DFT results

MgPd4Ga3 in R-3m | DFT-r2SCAN | volume 15 Å^3/atom
AgCuZnSnSe4 in I-4 | r2SCAN+rVV10 | volume 24 Å^3/atom
Mg(NO3)2 in P-3m1 | r2SCAN+rVV10 | volume 12 Å^3/atom
BaPdPtSn2 in P4/nmm | DFT-r2SCAN | volume 24 Å^3/atom
Rb2NaCeAt6 in Fm-3m | r2SCAN+rVV10 | volume 50 Å^3/atom
C3H5N7O7 in Pc | r2SCAN+rVV10 | volume 10 Å^3/atom; vs expt.: volume = 9.97 Å³/atom (170 K, diffraction)
La2CuSn4 in Amm2 | DFT-r2SCAN | volume 27 Å^3/atom
Cs5InBr6 in C2/m | r2SCAN+rVV10 | volume 45 Å^3/atom
Pd5ZnIn2 in Pbam | DFT-r2SCAN | volume 16 Å^3/atom
YGa3Si in C2/m | DFT-r2SCAN | volume 19 Å^3/atom
NaAgGeF6 in P-31c | DFT-r2SCAN | volume 14 Å^3/atom
YAuZn4 in P-6m2 | DFT-r2SCAN | volume 17 Å^3/atom